First-principles data

Calculations on InAlN2 (Cm) (+3% uniaxial strain along [100]) with MACE-MPA-0+D3(BJ) (machine-learned potential) yield an atomic volume of 13 Å^3/atom. With DFT-LDA, we obtain for GeSc2Se2Te2 (R-3m) (at 1 GPa) an atomic volume of 26 Å^3/atom. With GGA-PBE, we obtain for fluorite-type CuAl2 an atomic volume of 16 Å^3/atom. When CuAl2 (I4/mcm) is measured, the volume is 14.96 Å³/atom (diffraction). Calculations on alpha-Ti (P63/mmc) (+0.5% uniaxial strain along [1-100]) with MEAM (force field) yield an atomic volume of 18 Å^3/atom. Experiment gives unstrained Ti (P63/mmc) a volume of 17.66 Å³/atom (diffraction). Calculations on InScY2N4 (R3m, rhombohedral) (+2.4% biaxial strain parallel to (11-20)) with GGA-PBEsol yield an atomic volume of 14 Å^3/atom. Calculations on BiAuPF (P3m1, trigonal) with PBE+D3(BJ) yield an atomic volume of 23 Å^3/atom. With GGA-PBE, we obtain for ordered HgS0.5Te0.5 (P4/mmm, tetragonal) an atomic volume of 26 Å^3/atom. Calculations on α-bismuth ferrite (at a pressure of 6 GPa) with GGA-PBE yield an atomic volume of 12 Å^3/atom. In experiments on BiFeO3 (R3c) at ambient pressure, the volume is 12.46 Å³/atom (298 K, diffraction). With PBE+U, we obtain for NiMnAs2O6 (C2/c, monoclinic) an atomic volume of 12 Å^3/atom. With GGA-PBE, we obtain for CoMgO2 (P3m1, trigonal) (remark: not the ground state) an atomic volume of 12 Å^3/atom. With GGA-PBE, we obtain for Re2YSiC (Cmcm, orthorhombic) (+2% biaxial strain parallel to (001)) an atomic volume of 16 Å^3/atom. Calculations on Ba2HgGeO5 (Pmm2) with GGA-PBE yield an atomic volume of 18 Å^3/atom. Calculations on fct iron platinum with EAM (force field) yield an atomic volume of 13 Å^3/atom. Experiment gives FePt (P4/mmm) a volume of 13.80 Å³/atom (diffraction). Calculations on ordered MoS0.75Te1.25 (Cm, monoclinic) (ε_[010] = -1.2%, uniaxial) with r²SCAN+rVV10 yield an atomic volume of 23 Å^3/atom. Calculations on calcite-type scandium borate with MACE-MPA-0 (machine-learned potential) yield an atomic volume of 10 Å^3/atom. When it is measured, the volume is 9.93 Å³/atom (diffraction). With rev-vdW-DF2, we obtain for chromium thiophosphate (CrPS4) (C2/m, monoclinic) (ferromagnetic (110) planes stacked antiferromagnetically) an atomic volume of 20 Å^3/atom. Experimentally, CrPS4 (C2) has a volume of 20.16 Å³/atom (diffraction). Calculations on MnRbBO3 (P213, cubic) with PBE+U yield an atomic volume of 16 Å^3/atom. With DFT-LDA, we obtain for lithium hexafluorobismuthate (LiBiF6) (R-3, rhombohedral) an atomic volume of 12 Å^3/atom. Measurements on it find a volume of 13.55 Å³/atom (diffraction). Calculations on Bi3SbTe6 (R3m, rhombohedral) with GFN1-xTB (tight binding) yield an atomic volume of 30 Å^3/atom. With GGA-PBE, we obtain for Ti5C2N3 (I4/mmm, tetragonal) (+1% biaxial strain parallel to (110)) an atomic volume of 10 Å^3/atom. With MACE-MPA-0 (machine-learned potential), we obtain for Pb2SSe (R-3m) (+3% uniaxial strain along [0001]) an atomic volume of 29 Å^3/atom. With GGA-PBEsol, we obtain for NbSi5C6 (P3m1) (-1.6% biaxial strain in the (0001) plane) an atomic volume of 11 Å^3/atom. Calculations on SnWO5 (Pmc21) with GGA-PBEsol yield an atomic volume of 16 Å^3/atom. Calculations on AlInSe3 (R32, rhombohedral) with GGA-PBE yield an atomic volume of 24 Å^3/atom. Calculations on Hg-1223 (Cu3Ca2Ba2HgO8) with r²SCAN yield an atomic volume of 15 Å^3/atom. Calculations on AlYN2 (P-4m2, tetragonal) with MACE-MPA-0+D3(BJ) (machine-learned potential) yield an atomic volume of 14 Å^3/atom. Calculations on Ge3Bi2Te6 (R3m) with r²SCAN+rVV10 yield an atomic volume of 31 Å^3/atom. In the lab, Ge3Bi2Te6 (R3m) shows a volume of 28.37 Å³/atom (diffraction). Calculations on VRuO4 (P21/c, monoclinic) (-1% biaxial strain parallel to (001)) with PET-OMAD-S (machine-learned potential) yield an atomic volume of 9 Å^3/atom. With GGA-PBE, we obtain for Ag3AuCl4 (I4/mmm) an atomic volume of 22 Å^3/atom. With Tersoff (force field), we obtain for gallium nitride (GaN) (-0.75% biaxial strain parallel to (0001)) an atomic volume of 11 Å^3/atom. Experimentally, unstrained GaN (P63mc) has a volume of 11.52 Å³/atom (diffraction). With rev-vdW-DF2, we obtain for Pb3SeO6 (Cmcm, orthorhombic) an atomic volume of 19 Å^3/atom. Calculations on AuAlTe2 (P-3m1) with LAK yield an atomic volume of 26 Å^3/atom.